{"compound": "Zr5TiV2C4N4", "space_group": "P2/m, monoclinic", "method": "MACE-MPA-0 (machine-learned potential)", "G_VRH [GPa]": 151.4, "Hill Young's modulus EH [GPa]": 381.3, "max. Γ phonon freq. (computed cell) [cm⁻¹]": 628.1, "Ti3VC2N2–Zr3VC2N2 mixing energy (R-3m endmembers as reference) [meV atom⁻¹]": 27.27}
{"compound": "Cs3RbPt2Cl12", "space_group": "P-4m2, tetragonal", "method": "MACE-MPA-0 (machine-learned potential)", "G_VRH [GPa]": 5.98, "Hill Young's modulus EH [GPa]": 14.79, "max. Γ phonon freq. (computed cell) [cm⁻¹]": 318.4, "Cs2PtCl6–Rb2PtCl6 mixing energy (Fm-3m endmembers as reference) [meV atom⁻¹]": 0.909, "Hill-averaged Poisson ratio": 0.236, "longitudinal sound velocity vl (polycrystalline) [km/s]": 2.192}
{"compound": "In6As3SbP2", "space_group": "P31m", "method": "PET-OMAD-S+D3(BJ) (machine-learned potential)", "G_VRH [GPa]": 24.74, "Hill Young's modulus EH [GPa]": 65.18, "max. Γ phonon freq. (computed cell) [cm⁻¹]": 329.5, "In2AsSb–In2AsP mixing energy (P3m1 endmembers as reference) [meV atom⁻¹]": -5.793, "Hill-averaged Poisson ratio": 0.317, "HV (empirical estimate) [GPa]": 3.736}
{"compound": "Ta2AsP", "space_group": "Imm2, orthorhombic", "method": "PET-OMat-S (machine-learned potential)", "G_VRH [GPa]": 105.1, "Hill Young's modulus EH [GPa]": 266.2}
{"compound": "InGaTe5", "space_group": "I-4, tetragonal", "method": "PET-MAD-S 1.6 (machine-learned potential)", "G_VRH [GPa]": 14.30, "Hill Young's modulus EH [GPa]": 33.71, "max. Γ phonon freq. (computed cell) [cm⁻¹]": 212.4, "Ga2Te5–In2Te5 mixing energy (I4/m endmembers as reference) [meV atom⁻¹]": 3.889, "Hill-averaged Poisson ratio": 0.178, "longitudinal sound velocity vl (polycrystalline) [km/s]": 2.533}
{"compound": "anatase-type zirconium dioxide", "space_group": "I4_1/amd, tetragonal", "measured": "ZrO2 (baddeleyite, P21/c): shear modulus 97 GPa; ZrO2 (phase not stated): Young's modulus 200 GPa (structural ceramic)", "method": "rigid-ion Morse (force field)", "G_VRH [GPa]": 69.15, "Hill Young's modulus EH [GPa]": 186.1, "single-crystal elastic constant C11 [GPa]": 532.7, "single-crystal elastic constant C12 [GPa]": 77.25, "single-crystal elastic constant C13 [GPa]": 120.1, "single-crystal elastic constant C33 [GPa]": 227.9}
{"compound": "CdAlInTe4", "space_group": "I-4, tetragonal", "method": "PET-OMat-S+D3(BJ) (machine-learned potential)", "G_VRH [GPa]": 16.84, "Hill Young's modulus EH [GPa]": 42.84, "single-crystal elastic constant C11 [GPa]": 44.55, "single-crystal elastic constant C12 [GPa]": 25.38, "single-crystal elastic constant C13 [GPa]": 24.54, "single-crystal elastic constant C33 [GPa]": 43.35}
{"compound": "ScIn3O6", "space_group": "R3", "method": "PBE", "G_VRH [GPa]": 63.34, "Hill Young's modulus EH [GPa]": 167.4, "single-crystal elastic constant C11 [GPa]": 265.4, "single-crystal elastic constant C12 [GPa]": 135.8, "single-crystal elastic constant C13 [GPa]": 103.5, "single-crystal elastic constant C33 [GPa]": 211.4}
{"compound": "Na3BSe2S", "space_group": "Cc, monoclinic", "method": "PET-OMat-S (machine-learned potential)", "G_VRH [GPa]": 9.49, "Hill Young's modulus EH [GPa]": 23.36, "max. Γ phonon freq. (computed cell) [cm⁻¹]": 784.0, "Na3BS3–Na3BSe3 mixing energy (C2/c endmembers as reference) [meV atom⁻¹]": 0.332, "Hill-averaged Poisson ratio": 0.230, "longitudinal sound velocity vl (polycrystalline) [km/s]": 3.163}
{"compound": "Sc3Ga2N5", "space_group": "Immm, orthorhombic", "method": "PBE", "G_VRH [GPa]": 98.56, "Hill Young's modulus EH [GPa]": 253.8, "Hill-averaged Poisson ratio": 0.288, "longitudinal sound velocity vl (polycrystalline) [km/s]": 7.907, "vt (polycrystal) [km/s]": 4.317, "θD from the mean sound velocity [K]": 648.2}
{"compound": "AgCu", "space_group": "R-3m, rhombohedral", "method": "PET-OMAD-S (machine-learned potential)", "G_VRH [GPa]": 41.45, "Hill Young's modulus EH [GPa]": 112.6, "single-crystal elastic constant C11 [GPa]": 200.6, "single-crystal elastic constant C12 [GPa]": 104.0, "single-crystal elastic constant C13 [GPa]": 92.02, "single-crystal elastic constant C33 [GPa]": 209.6}
{"compound": "BaCaPb2Ti4O12", "space_group": "Amm2, orthorhombic", "method": "SevenNet-0 (machine-learned potential)", "G_VRH [GPa]": 39.86, "Hill Young's modulus EH [GPa]": 98.31, "max. Γ phonon freq. (computed cell) [cm⁻¹]": 793.0, "BaPbTi2O6–CaPbTi2O6 mixing energy (Pmm2 endmembers as reference) [meV atom⁻¹]": -2.002, "Hill-averaged Poisson ratio": 0.233, "longitudinal sound velocity vl (polycrystalline) [km/s]": 4.437}
{"compound": "PtCuAl3", "space_group": "P3m1, trigonal", "method": "EAM (force field)", "remark": "doubtful: it relaxed to a cell whose proportions differ from the given one's by over 8%", "G_VRH [GPa]": 12.61, "Hill Young's modulus EH [GPa]": 36.10, "single-crystal elastic constant C11 [GPa]": 108.5, "single-crystal elastic constant C12 [GPa]": 99.77, "single-crystal elastic constant C13 [GPa]": 59.99, "single-crystal elastic constant C33 [GPa]": 130.8}
{"compound": "Cd3SSeTe", "space_group": "P3m1, trigonal", "method": "PBE", "remark": "doubtful", "G_VRH [GPa]": 11.19, "Hill Young's modulus EH [GPa]": 30.87, "single-crystal elastic constant C11 [GPa]": 57.16, "single-crystal elastic constant C12 [GPa]": 39.99, "single-crystal elastic constant C13 [GPa]": 30.66, "single-crystal elastic constant C33 [GPa]": 68.48}
{"compound": "PdPtSi2", "space_group": "Pmc2_1, orthorhombic", "method": "MACE-MPA-0 (machine-learned potential)", "G_VRH [GPa]": 62.73, "Hill Young's modulus EH [GPa]": 167.2, "max. Γ phonon freq. (computed cell) [cm⁻¹]": 347.9}
{"compound": "MgZnSnO4", "space_group": "Pmc2_1, orthorhombic", "method": "MACE-MPA-0+D3(BJ) (machine-learned potential)", "G_VRH [GPa]": 46.43, "Hill Young's modulus EH [GPa]": 119.6, "max. Γ phonon freq. (computed cell) [cm⁻¹]": 697.0, "Hill-averaged Poisson ratio": 0.288, "longitudinal sound velocity vl (polycrystalline) [km/s]": 5.329, "vt (polycrystal) [km/s]": 2.908}
{"compound": "pyrite-type tin dioxide", "space_group": "Pa-3, cubic", "measured": "SnO2 (P42/mnm): shear modulus 101.7 GPa, Young's modulus 263 GPa (298 K), Poisson's ratio 0.29 (298 K)", "method": "rigid-ion Morse (force field)", "G_VRH [GPa]": 129.2, "Hill Young's modulus EH [GPa]": 326.4, "single-crystal elastic constant C11 [GPa]": 417.8, "single-crystal elastic constant C12 [GPa]": 136.1, "single-crystal elastic constant C44 [GPa]": 121.9, "Hill-averaged Poisson ratio": 0.263}
{"compound": "Fe3PtNi2", "space_group": "Cmmm, orthorhombic", "method": "EAM (force field)", "G_VRH [GPa]": 45.31, "Hill Young's modulus EH [GPa]": 124.2, "Hill-averaged Poisson ratio": 0.370, "longitudinal sound velocity vl (polycrystalline) [km/s]": 4.372, "vt (polycrystal) [km/s]": 1.984, "θD from the mean sound velocity [K]": 294.7}
{"compound": "ZnO", "space_group": "F-43m", "measured": "ZnO (P63mc): shear modulus 44.2 GPa, Young's modulus 123.5 GPa (ceramic, pore-free); ZnO (zincite, P63mc): Poisson's ratio 0.357 (polycrystal, 298 K, 99% dense, ultrasonic interferometry)", "method": "PBEsol+D3", "G_VRH [GPa]": 18.11, "Hill Young's modulus EH [GPa]": 51.94, "single-crystal elastic constant C11 [GPa]": 136.7, "single-crystal elastic constant C12 [GPa]": 128.8, "single-crystal elastic constant C44 [GPa]": 43.28, "Hill-averaged Poisson ratio": 0.434}
{"compound": "Ga4Al2P5As", "space_group": "Cm, monoclinic", "method": "SevenNet-0 (machine-learned potential)", "G_VRH [GPa]": 31.16, "Hill Young's modulus EH [GPa]": 82.01, "Hill-averaged Poisson ratio": 0.316, "HV (empirical estimate) [GPa]": 4.705}
{"compound": "NbV2As", "space_group": "Ama2, orthorhombic", "method": "PET-OMAD-S (machine-learned potential)", "G_VRH [GPa]": 90.35, "Hill Young's modulus EH [GPa]": 231.9, "max. Γ phonon freq. (computed cell) [cm⁻¹]": 293.7, "V3As–Nb3As mixing energy (Pm-3n endmembers as reference) [meV atom⁻¹]": 59.06}
{"compound": "W2TaMo", "space_group": "Ama2, orthorhombic", "method": "EAM (force field)", "G_VRH [GPa]": 124.2, "Hill Young's modulus EH [GPa]": 322.9, "max. Γ phonon freq. (computed cell) [cm⁻¹]": 316.4, "WMo–WTa mixing energy (Ama2 endmembers as reference) [meV atom⁻¹]": -18.08, "Hill-averaged Poisson ratio": 0.300, "longitudinal sound velocity vl (polycrystalline) [km/s]": 5.205}
{"compound": "zinc-blende mercury selenide", "measured": "shear modulus 14.8 GPa (isotropic average of measured elastic constants), C11 62.2 GPa (ultrasonic wave velocities), C12 43.1 GPa (at 300 K, by pulse-echo sound-velocity measurements), C44 22.7 GPa (ultrasonic wave velocities), Poisson's ratio 0.361 (isotropic average of measured elastic constants)", "method": "AM05", "remark": "doubtful", "G_VRH [GPa]": 11.64, "Hill Young's modulus EH [GPa]": 32.42, "single-crystal elastic constant C11 [GPa]": 58.28, "single-crystal elastic constant C12 [GPa]": 46.53, "single-crystal elastic constant C44 [GPa]": 18.34, "Hill-averaged Poisson ratio": 0.393}
{"compound": "RuNiGe2", "space_group": "P4/mmm", "method": "PET-OMat-S (machine-learned potential)", "G_VRH [GPa]": 32.87, "Hill Young's modulus EH [GPa]": 92.42, "single-crystal elastic constant C11 [GPa]": 230.7, "single-crystal elastic constant C12 [GPa]": 117.2, "single-crystal elastic constant C13 [GPa]": 139.4, "single-crystal elastic constant C33 [GPa]": 218.8}